Computed values

Pd₇ZnAs₂Te₂ in C2/m, no. 12, Pt-on-Pd substitution (Pt_Pd) (6-fold site), 1 in 28 by r²SCAN -> substitution energy -0.13 eV
La₂PdCu₃Sn₄ intermetallic in C222, no. 21, Sb-on-Sn substitution (Sb_Sn) (site 2 of 3), 1 in 12 by GGA-PBEsol -> substitution energy 0.00 eV
CsVCl6 in F-43m, (110) surface, 10.6 Å film by HISS -> ionization energy 8.52 eV
NbRuCoAg intermetallic in Pmmm, no. 47 by r²SCAN -> cell length a 3.620 angstrom, unit-cell parameter b 3.878 angstrom, cell length c 4.151 angstrom
CaYIr2Ga in Imm2 by GGA-PBEsol -> minimum optical phonon frequency ω_min at the Γ point (imaginary modes negative) 90.19 cm⁻¹
Zr3Co in Cmcm by SevenNet-l3i5 (machine-learned potential) -> average volume per atom 19.9 Å³ per atom; vs lab value: volume 19.83 Å³/atom (diffraction)
Lu₂C₃N₆ in R32, no. 155, S-on-N substitution (S_N), 1 in 24 by r²SCAN -> substitution energy 2.41 eV
In₄Te₂SeS in R3m, no. 160, Al-on-In substitution (Al_In) (site 1 of 4), 1 in 16 by PET-OMat-S+D3(BJ) (machine-learned potential) -> substitution energy -0.15 eV
ZrTi₂Pt₉ intermetallic in P-3m1, no. 164 by r²SCAN -> enthalpy of formation -0.98 eV atom⁻¹
Pt₃Pd intermetallic in P6₃/mmc, no. 194, (10-10) surface plane, 9.4 Å film by MACE-MPA-0 (machine-learned potential) -> E_surf 1.42 J m⁻²
AuGa intermetallic in Pnma, no. 62, (100) surface plane, 9.1 Å film by r²SCAN -> WF 4.38 eV
LaCo₂AsN in Cmcm, no. 63 by PET-OMat-S (machine-learned potential) -> average volume per atom 14.6 Å³ per atom